DFT results

1. TaRu3 [I4/mmm]: r²SCAN resistivity times mean free path, ρλ (in the basal plane) 5.947 10⁻¹⁶ Ω m², resistivity times mean free path, ρλ (along c) 5.750 10⁻¹⁶ Ω m²
2. tetragonal Pt<sub>8</sub>Pd [I4/mmm, #139]: r²SCAN (remark: without LO-TO splitting) highest zone-center phonon frequency 184 cm-1
3. tetragonal K<sub>4</sub>NaAg<sub>3</sub>O<sub>4</sub> [I-42m, #121]: WC mean electron effective mass 0.25 m_e
4. orthorhombic LaAg<sub>2</sub>Au<sub>2</sub>In [Imm2, #44]: r²SCAN highest zone-centre vibration of the computed cell 206.2 cm⁻¹
5. monoclinic Rb<sub>2</sub>MgZnSTe<sub>2</sub> [Cm, #8]: r²SCAN static dielectric constant 9
6. cubic Ca<sub>3</sub>ZnO<sub>4</sub> [Pm-3m, #221]: PBEsol elastic Debye temperature 624.9 K
7. rhombohedral Be<sub>2</sub>Zn<sub>3</sub>SSe<sub>4</sub> [R3m, #160], under 6 GPa: r²SCAN volume 19 Å³/atom
8. MgCu2GeTeSe3 [Cm]: HSE06 calculated band gap 1.1 eV
9. Nb4S3Se5 [P3m1], +2.4% uniaxial strain along [1-100]: HSE06+D3(BJ) volume 20 Å³/atom
10. orthorhombic Sr<sub>2</sub>Cu<sub>3</sub>O<sub>5</sub> [Cmmm, #65]: LDA density of states within about 0.4 eV of the Fermi level 0.281 states/eV per atom
11. monoclinic HgGa<sub>2</sub>PbBr<sub>4</sub> [C2/m, #12]: PBEsol transverse speed of sound in a polycrystal 1.138 km/s, elastic Debye temperature 123.7 K
12. orthorhombic Cs<sub>2</sub>Ag<sub>2</sub>HfS<sub>4</sub> [C222, #21]: HSE06 density 4.825 g/cm³, mean distance to the nearest neighbour 2.721 Å, lattice constant a 6.213 Å, lattice constant b 14.11 Å, lattice constant c 6.188 Å, mean distance from S to its 3 nearest neighbours 2.545 Å
13. Sr3Ca3GeO8 [C2/m], +3% biaxial strain in the (001) plane, other dimensions held: PET-OMat-S+D3(BJ) (machine-learned potential) energy relative to the unstrained cell 19.47 meV/atom, mean in-plane stress, positive in tension 6.201 GPa
14. MgO2 [Pa-3], -1.5% biaxial strain in the (001) plane, other dimensions held: r²SCAN mean distance to the nearest neighbour 1.671 Å, shortest distance from Mg to its first shell of neighbours 2.049 Å, longest distance from Mg to its first shell of neighbours 2.070 Å
15. monoclinic In<sub>3</sub>Al<sub>2</sub>GaP<sub>5</sub>Bi [Cm, #8]: PBEsol shear modulus (Hill average) 32.28 GPa, Young's modulus (Hill average) 83.24 GPa, highest zone-centre vibration of the computed cell 426.6 cm⁻¹, energy of mixing from In3Al3P5Bi and In3Ga3P5Bi in the Cm structure 1.835 meV/atom, Poisson's ratio (Hill average) 0.289, longitudinal speed of sound in a polycrystal 4.809 km/s
16. orthorhombic Sc<sub>2</sub>GaP [Cmcm, #63]: PBEsol density of states within about 0.2 eV of the Fermi level 0.461 states/eV per atom, shear modulus (Hill average) 51.18 GPa, Young's modulus (Hill average) 129.1 GPa, Poisson's ratio (Hill average) 0.261, longitudinal speed of sound in a polycrystal 6.126 km/s, transverse speed of sound in a polycrystal 3.485 km/s
17. trigonal ordered Ba<sub>0.5</sub>Sr<sub>0.5</sub>AgP [P-3m1, #164], -3.6% (0001) biaxial strain: PBEsol energy relative to the unstrained cell 30.33 meV/atom, mean in-plane stress, positive in tension -5.983 GPa
18. monoclinic MgAgGaSe<sub>3</sub> [Cm, #8]: r²SCAN mean electron effective mass 0.14 m_e
19. tetragonal Bi<sub>2</sub>O<sub>2</sub>Se [I4/mmm, #139]: PBEsol volume 18 Å³/atom; vs measured: volume = 18.49 Å³/atom (diffraction)
20. HgZn3SeTe3 [P3m1]: Stillinger-Weber (force field) elastic constant C44 20.01 GPa, Poisson's ratio (Hill average) 0.336, longitudinal speed of sound in a polycrystal 3.569 km/s, transverse speed of sound in a polycrystal 1.774 km/s, elastic Debye temperature 195.1 K
21. hexagonal Ta<sub>4</sub>AuC<sub>2</sub>P [P-6m2, #187]: PET-OMat-S (machine-learned potential) (remark: without LO-TO splitting) highest zone-center phonon frequency 650 cm-1
22. orthorhombic Cu<sub>2</sub>PbTe<sub>3</sub> [Imm2, #44]: PBEsol density of states within about 0.2 eV of the Fermi level 0.554 states/eV per atom
23. BaSr3Cu4Sb4 [C2/m]: PBEsol lowest optical phonon at the zone centre (negative if imaginary) 61.71 cm⁻¹
24. tetragonal Cu<sub>4</sub>Si [I4/m, #87], +2.25% uniaxial strain parallel to [001]: HSE06 density of states within about 0.2 eV of the Fermi level 0.198 states/eV per atom, energy relative to the unstrained cell 2.297 meV/atom, uniaxial stress, positive in tension 2.578 GPa